Mn3CoSn4 (space group P4/mmm) / SOGGA / mean density of states in a window of roughly ±0.2 eV centred on EF: 0.735 states/eV per atom / spin polarization ratio near the Fermi energy: -26.96 % / highest spin magnetic moment among all atomic sites: 2.974 μB / magnetocrystalline anisotropy energy (positive for an easy axis): -0.029 meV per atom / magnetocrystalline anisotropy energy density (positive for an easy axis): -0.284 MJ/m³ / element-resolved orbital moment for the most magnetic element: 0.040 μB
AuZn2Ag (space group P4/mmm) / PET-OMAD-S (machine-learned potential) / mean atomic volume: 15.2 Å3/atom [lab value: AuZn2Ag (Fm-3m): volume 15.60 Å³/atom (diffraction)]
C6H8As2 (space group P21/c), at 4 GPa / HISS+SOC / computed smallest valence-to-conduction band gap at the same k-point: 1.829 eV / mh* (harmonic average over directions): 0.403 m_e
TlGeTe3 (space group P-31m) / LDA / mean density of states in a window of roughly ±0.2 eV centred on EF: 0.449 states/eV per atom
RbBrI6 (space group R-3m) / PBEsol (remark: without LO-TO splitting) / highest Γ-point phonon frequency: 189 cm⁻¹
CrCo8 (space group I4/mmm), +0.8% uniaxial strain along [100] / PBEsol (remark: doubtful) / mean atomic volume: 10.5 Å3/atom
NbIrNiAl (space group P42/mmc) / PBEsol / mean density of states in a window of roughly ±0.2 eV centred on EF: 0.662 states/eV per atom
TaTi2Si2C5 (space group P3m1) / PBEsol / second-order elastic constant C33: 302.6 GPa / second-order elastic constant C44: 45.05 GPa / Poisson's ratio (Voigt–Reuss–Hill average): 0.333 / longitudinal wave speed cL in a polycrystal: 7.279 km/s / transverse wave speed cT in a polycrystalline solid: 3.642 km/s / θD from the mean sound velocity: 530.3 K
ZrMn6Ge6 (space group P6/mmm), spins 120° order / WC / mean atomic volume: 13.9 Å3/atom [lab value: ZrMn6Ge6 (P6/mmm): volume 14.27 Å³/atom (diffraction)]
Cd3NbAu4 (space group P4/mmm) / PBEsol / second-order elastic constant C33: 156.2 GPa / second-order elastic constant C44: 51.27 GPa / Poisson's ratio (Voigt–Reuss–Hill average): 0.392 / longitudinal wave speed cL in a polycrystal: 3.514 km/s / transverse wave speed cT in a polycrystalline solid: 1.483 km/s / θD from the mean sound velocity: 191.0 K
CaLi4P2 (space group R-3m) / PET-MAD-S 1.6 (machine-learned potential) / bulk modulus B: 45 GPa
MgZn5S4Te2 (space group R3) / PBEsol / median energy of optical transitions: 5.337 eV
CSe2 (space group Cmce) / rVV10 / structural energy difference relative to the P42/mnm form: -26.73 meV per atom
In6WO12 (space group R-3), +1.8% shear strain between [1-100] and [0001] / PBEsol / computed bandgap energy: 2.00 eV
In3Al2P2Sb3 (space group R3m), +1.2% uniaxial strain along [1-100] / r²SCAN / mean atomic volume: 29.2 Å3/atom
Ge6HfSe8 (space group R-3) / rev-vdW-DF2 / computed bandgap energy: 1.10 eV
Rh2Pd2SbAs (space group P4mm), +1% uniaxial strain along [110] / HSE06 / computed bandgap energy: 0.00 eV
CuInSn6 (space group R-3) / r²SCAN (remark: doubtful: it relaxed to a cell whose proportions differ from the given one's by over 8%) / E_f: 0.16 eV/atom
La4Ti3O12 (space group R-3), -1% biaxial strain in the (11-20) plane / PBEsol / CBM effective mass: 1.43 m_e
Hf3ZrRu4 (space group C2/m) / r²SCAN / mean density of states in a window of roughly ±0.4 eV centred on EF: 0.253 states/eV per atom
Rb2ZnF2I2 (space group I4/mmm) / OFR2 (remark: doubtful) / mh* (harmonic average over directions): 1.099 m_e
Ta5Mn2 (space group C2/m) / MACE-MPA-0 (machine-learned potential) / E_f: -0.11 eV/atom
HfTi2Te6 (space group P-31m), -1.2% biaxial strain in the (0001) plane / rev-vdW-DF2 / computed bandgap energy: 0.00 eV
Pb2TeS (space group P4/mmm) / PBEsol / E_f: -0.38 eV/atom